γ-Ti₃O₅ (C2/c) by LDA → near-Fermi-level density of states (DOS, window half-width ≈ 0.4 eV) 0.708 states/eV per atom
12H-CdI₂ (P3̄m1) by LDA → calculated E_g^dir 2.210 eV; vs experiment: CdI2 (P63mc): smallest direct gap 3.8 eV (at an unstated temperature, by optical reflectivity, on a single crystal)
Ba₃TaNbCrO₉ (P3m1) by SevenNet-0 (machine-learned potential) → maximum zone-centre phonon frequency ω_max of the modelled cell 696.1 cm-1
Y₆AgAuZn₄ (I4/mmm) by LDA → formation energy from the elements -0.5 eV per atom
K₂BiSbS₂Se₂ (Cm) by PBEsol → orientationally averaged effective hole mass (harmonic average) 0.917 m_0, mixing enthalpy with respect to Cm KBiSSe and Cm KSbSSe 1.784 meV/atom
BaPd5Ga2 (Immm), (010) surface, 10.6 Å film by HSEsol → calculated energy band gap 0.0 eV
CoNiMn₂ (P4/mmm) by BLYP → near-Fermi-level density of states (DOS, window half-width ≈ 0.4 eV) 0.724 states/eV per atom, DOS spin polarization near E_F 35.85 %, largest local spin magnetic moment μ_spin 3.330 μ_B
Zr₄NbC₄, slab model of the (001) surface, ~9 Å thick, indexed on the ordered crystal's axes by HSE06 → calculated energy band gap 0.0 eV